Computed values

formula; symmetry; method; calculated band gap [eV]; expt.
Ag2PdCl5; P-1; HSE06 hybrid DFT; 0.86; -
chalcopyrite zinc tin phosphide; I-42d; an optimally tuned hybrid with spin-orbit coupling; 1.78; band gap = 1.45 eV (chalcopyrite)
In(OH)2F·H2O; Pc; HSE06 hybrid DFT; 5.27; -
SrBiO2Cl; Cmcm; HSE06 hybrid DFT; 4.53; band gap = 3.5 eV (powder)
LiIn2AlCl6; P-3m1; HSE06 hybrid DFT; 4.35; -
CsMgH3; Pm-3m; an optimally tuned hybrid with spin-orbit coupling; 3.93; -
johachidolite CaAlB3O7; -; an optimally tuned hybrid; 9.02; -
RbF·2H2O; I4mm; r2SCAN+rVV10; 6.10; -